{"compound": "HfSn5N8", "space_group": "I-4", "method": "HSE06@PBE", "calculated smallest direct gap [eV]": 1.421}
{"compound": "Ag3LiS2", "space_group": "Ibam", "method": "DFT-LDA", "calculated smallest direct gap [eV]": 1.361}
{"compound": "AlIn4GaTe3Se3", "system": "ultrathin sheet", "method": "GGA-PBEsol", "calculated smallest direct gap [eV]": 1.791}
{"compound": "Pb2SnZrO6", "space_group": "Fm-3m", "method": "PBE0@PBE", "calculated smallest direct gap [eV]": 4.353}
{"compound": "zinc blende InP", "space_group": "F-43m", "method": "HSE", "calculated smallest direct gap [eV]": 1.035, "experimental value": "band gap 1.35 eV (sphalerite, at Γ)"}
{"compound": "BeZnS2", "space_group": "P3m1", "system": "ε_biax = +1.5% in the (0001) plane", "method": "GW (G0W0 from PBE)", "calculated smallest direct gap [eV]": 4.409}
{"compound": "HgZn3Te4", "space_group": "Cm", "method": "GGA-PBE", "calculated smallest direct gap [eV]": 0.485}
{"compound": "Zn2SeTe", "space_group": "P3m1", "system": "+0.75% biaxial strain in the (11-20) plane", "method": "GLLB-SC", "calculated smallest direct gap [eV]": 0.862, "experimental value": "unstrained ZnSe0.5Te0.5 (alloy, F-43m): band gap 2.12 eV"}
{"compound": "Na2Cd3Te4", "space_group": "P-43m", "system": "at a pressure of 0.5 GPa", "method": "HSE06@PBE", "calculated smallest direct gap [eV]": 1.709}
{"compound": "MgTe", "space_group": "Fm-3m", "system": "(001)-plane biaxial strain: +1.5%, cell clamped out of plane", "method": "HSE06@PBE", "calculated smallest direct gap [eV]": 2.926, "experimental value": "unstrained MgTe (F-43m): band gap 3.67 eV (2 K)"}
{"compound": "ordered In0.5Ga0.5Se0.75Te0.25", "space_group": "P3m1", "method": "PBE0@PBE", "calculated smallest direct gap [eV]": 1.529}
{"compound": "In2GaSe2S", "system": "sheet, -1.5% uniaxial strain along a shortest lattice vector", "method": "HSE06@PBE", "calculated smallest direct gap [eV]": 2.406}
{"compound": "rhombohedral Bi2Se3", "method": "r2SCAN+D4", "calculated smallest direct gap [eV]": 0.661, "experimental value": "band gap 0.3 eV (298 K)"}
{"compound": "S3Cl2", "space_group": "P21/c", "method": "HSE06@PBE", "calculated smallest direct gap [eV]": 2.768}
{"compound": "Mg2AsBr", "space_group": "R3m", "method": "PBE+D3(BJ)", "calculated smallest direct gap [eV]": 0.161}
{"compound": "OICl", "space_group": "R-3", "method": "PBE0@PBE", "calculated smallest direct gap [eV]": 3.193}